Calculated properties

Compound & Space group & Case & experiment & Functional & Remark & Result \\
\hline
Rb$_2$KHoF$_6$ & No. 87 & - & - & SevenNet-l3i5 (machine-learned potential) & without LO-TO splitting & top zone-centre optical mode 459 cm^-1 \\
Nb6WSi & Pm-3 & on the lattice of V6WSi & - & SevenNet-0 (machine-learned potential) & - & bulk modulus K 564 GPa \\
TaCrW$_2$C$_3$ & No. 160 & - & - & v2-sregTM & - & theoretical band gap E$_g$ 0.00 eV \\
Pd7AuIn4 & P-6m2 & - & - & PET-OMat-S (machine-learned potential) & - & C$_{44}$ 11.96 GPa; Poisson's ratio (Voigt–Reuss–Hill average) 0.406; polycrystalline P-wave velocity 3.745 km/s; aggregate shear-wave velocity V$_S$ 1.487 km/s; Debye temperature Θ$_D$ from the average sound velocity 193.3 K \\
CrAl$_4$ & No. 87 & spins alternating (110) planes & - & HSE06 & - & magnetic moment per atom 0.00 μB/atom \\
ordered W$_{1.5}$Mo$_{0.5}$Si & No. 42 & +2% uniaxial strain along [100] & - & BEEF-vdW & - & atomic volume 14.8 A^3/atom \\
Sc$_5$CuSe$_6$S$_2$ & No. 160 & - & - & r2SCAN & - & atomic volume 23.5 A^3/atom \\
WAs & Pnma & - & - & MGGAC & - & density of electronic states g(E) within roughly 0.2 eV on either side of the Fermi level 0.388 states/eV per atom \\
Pt$_5$SSe$_8$Te & No. 156 & +2% biaxial strain in the (0001) plane & - & rev-vdW-DF2 & - & density of electronic states g(E) within roughly 0.4 eV on either side of the Fermi level 0.326 states/eV per atom; E$_{strained}$ − E$_{unstrained}$ 8.657 meV per atom; average in-plane stress (σ$_{xx}$ + σ$_{yy}$)/2 (tensile > 0) 3.322 GPa \\
Sr$_2$SbI & No. 166 & - & - & PET-OMat-S (machine-learned potential) & - & E$_f$ -1.38 eV per atom \\
GeCl$_4$ & No. 121 & at 6 GPa & - & HSE06+D3 & - & theoretical minimum direct band gap 5.432 eV \\
Li$_3$RhH$_6$ & No. 12 & - & - & vdW-DF2 & - & electron effective mass 1.02 m_0 \\
O & No. 139 & at 4 GPa, started as I4/mmm & - & r2SCAN+rVV10 & - & atomic volume 9.3 A^3/atom \\
B20 PtAl & - & +0.5% uniaxial strain along [110] & - & HSEsol & - & density of electronic states g(E) within roughly 0.2 eV on either side of the Fermi level 0.149 states/eV per atom; E$_{strained}$ − E$_{unstrained}$ 0.249 meV per atom; uniaxial stress (tension positive) 1.157 GPa \\
C$_5$H$_4$N$_2$O$_2$ & No. 11 & at 1 GPa & - & r2SCAN+D3(BJ) & without LO-TO splitting & top zone-centre optical mode 3272 cm^-1 \\
Mg$_2$HgZnTe$_4$ & No. 160 & - & - & PBEsol & - & lowest zone-center optical phonon frequency (negative if imaginary) 20.59 cm^-1 \\
Sc$_2$Al$_3$BN$_6$ & No. 146 & +1% biaxial strain in the (0001) plane & - & HSE06 & - & theoretical band gap E$_g$ 4.45 eV \\
NpPd$_2$Si$_2$ & No. 139 & +3.6% biaxial strain in the (110) plane & - & PBEsol & not the ground state & magnetic moment per atom 0.76 μB/atom \\
SrPt$_3$B & No. 99 & on the lattice of CaPt3B & - & PBEsol & - & density of electronic states g(E) within roughly 0.2 eV on either side of the Fermi level 0.342 states/eV per atom; VRH shear modulus G 56.87 GPa; Young's modulus E in the Hill approximation 156.4 GPa; C$_{11}$ 279.1 GPa; C$_{12}$ 176.3 GPa; C$_{13}$ 170.2 GPa \\
ordered In$_{0.75}$Ga$_{0.25}$N & No. 166 & at 5 GPa & - & HSE06 & - & atomic volume 11.4 A^3/atom \\
YbRuO$_3$ & No. 62 & - & - & PBEsol & - & maximum local spin moment 0.715 μ_B \\
C12H14N4O6Zn & P-1 & - & volume 10.34 Å³/atom (273 K, diffraction) & r2SCAN+D3(BJ) & - & atomic volume 9.3 A^3/atom \\
CoAlSi & No. 62 & - & - & r2SCAN & - & E$_f$ -0.42 eV per atom \\
Li2HgGeS2Se2 & Fmm2 & - & - & r2SCAN & - & Debye temperature Θ$_D$ from the average sound velocity 226.6 K \\